According to r²SCAN, NiCoSi<sub>4</sub> (No. 166) has an atomic volume of 12.6 Å³ per atom. At the HSE level, SSeTe2Zn4 (C2) shows an atomic volume of 25.0 Å³ per atom. According to HSE, BaCa<sub>2</sub>GaO<sub>4</sub>F (No. 140) (-1% (001) biaxial strain) has an atomic volume of 13.5 Å³ per atom. According to HSE, Fe<sub>2</sub>Co<sub>3</sub>Ge (No. 12) (remark: doubtful) has an atomic volume of 12.2 Å³ per atom. According to PET-MAD-S 1.6 (machine-learned potential), Sr<sub>2</sub>CuO<sub>2</sub>I (No. 166) (-1.6% (0001) biaxial strain) has an atomic volume of 23.4 Å³ per atom. According to r²SCAN, Ga<sub>4</sub>AlSb<sub>5</sub> (No. 8) (uniaxial strain ε = -0.75% along [0001]) has an atomic volume of 28.9 Å³ per atom. According to SevenNet-0 (machine-learned potential), La<sub>3</sub>Ni<sub>2</sub>Sn<sub>7</sub> (No. 65) (uniaxial strain ε = -1.6% along [010]) has an atomic volume of 24.9 Å³ per atom. According to r2SCAN+rVV10, V2ReS6 (Cm) (+1.5% uniaxial strain along [010]) has an atomic volume of 17.2 Å³ per atom. At the HSE06+D3 level, chlorothiazide form I (C<sub>7</sub>H<sub>6</sub>ClN<sub>3</sub>O<sub>4</sub>S<sub>2</sub>) (+1.5% (001) biaxial strain) shows an atomic volume of 11.6 Å³ per atom. When unstrained C7H6ClN3O4S2 (P1) is measured, the volume is 11.34 Å³/atom (130 K, diffraction). At the MACE-MPA-0 (machine-learned potential) level, Sn<sub>7</sub>S<sub>5</sub>Se<sub>2</sub> (No. 166) (external pressure of 4 GPa) shows an atomic volume of 24.3 Å³ per atom. According to r²SCAN, Zn<sub>2</sub>GaAl (No. 12) (-1.2% (001) biaxial strain) has an atomic volume of 15.3 Å³ per atom. According to PET-OMat-S+D3(BJ) (machine-learned potential), Be<sub>2</sub>Si<sub>2</sub>P<sub>3</sub>As (No. 5) has an atomic volume of 16.8 Å³ per atom. According to BLYP, MgIn<sub>2</sub>SnN<sub>4</sub> (No. 121) has an atomic volume of 16.1 Å³ per atom. According to EAM (force field), CoPtPdNi<sub>5</sub> (No. 123) (uniaxial strain ε = -0.5% along [110]) has an atomic volume of 11.8 Å³ per atom. At the rVV10 level, C<sub>10</sub>H<sub>10</sub>Cl<sub>2</sub>HgN<sub>6</sub>O<sub>2</sub> (No. 2) (external pressure of 3 GPa) shows an atomic volume of 9.7 Å³ per atom. When C10H10Cl2HgN6O2 (P-1) at ambient pressure is measured, the volume is 11.54 Å³/atom (298 K, diffraction). At the PET-OMat-S (machine-learned potential) level, Ru6Co (R-3m) (at 1.5 GPa) shows an atomic volume of 14.1 Å³ per atom. According to r²SCAN, AgCNSe (No. 58) (-1.2% (010) biaxial strain) has an atomic volume of 21.9 Å³ per atom. At the r²SCAN level, GaAlPSb (No. 115) shows an atomic volume of 24.5 Å³ per atom. At the GGA-PBEsol level, Sr<sub>2</sub>Al<sub>2</sub>O<sub>5</sub> (No. 71) shows an atomic volume of 19.7 Å³ per atom. At the GGA-PBEsol level, LiAlO2 (P63/mmc) shows an atomic volume of 9.8 Å³ per atom. Experiment gives LiAlO2 (P41212) a volume of 10.52 Å³/atom (diffraction). According to r²SCAN, GeFe<sub>2</sub>O<sub>4</sub> (No. 227) (-1% (111) biaxial strain) has an atomic volume of 10.5 Å³ per atom. As measured, unstrained GeFe2O4 (Fd-3m) has a volume of 10.63 Å³/atom (diffraction). At the r²SCAN level, MgCu2Ga (I-4m2) shows an atomic volume of 14.0 Å³ per atom. At the GGA-PBEsol level, Nb4ReMo (Cmmm) shows an atomic volume of 16.5 Å³ per atom. At the HSE06+D3 level, C<sub>6</sub>F<sub>8</sub>O<sub>4</sub> (No. 2) (uniaxial strain ε = -1.5% along [100]) shows an atomic volume of 12.3 Å³ per atom. According to GGA-PBEsol, SrHfSe3 (Cmcm) has an atomic volume of 26.1 Å³ per atom. At the HSE level, Mn<sub>2</sub>Ni<sub>4</sub>PtPd (No. 47) (+1.5% (001) biaxial strain) shows an atomic volume of 13.4 Å³ per atom. At the GGA-PBEsol level, MgZn<sub>7</sub>S<sub>5</sub>Se<sub>3</sub> (No. 156) shows an atomic volume of 20.8 Å³ per atom. At the CHGNet 0.3.0 (machine-learned potential) level, Ni<sub>3</sub>PtCu (No. 160) (external pressure of 2.5 GPa) shows an atomic volume of 12.1 Å³ per atom. At the HISS level, Fe<sub>5</sub>In (No. 65) (remark: doubtful) shows an atomic volume of 14.7 Å³ per atom. According to r²SCAN, Hg<sub>8</sub>SeTe<sub>7</sub> (No. 25) has an atomic volume of 34.8 Å³ per atom. According to LDA, IrSeBr (No. 59) (external pressure of 1 GPa) has an atomic volume of 21.7 Å³ per atom. According to r2SCAN+D3(BJ), C<sub>5</sub>H<sub>9</sub>NSe<sub>3</sub>S (No. 1) has an atomic volume of 12.9 Å³ per atom.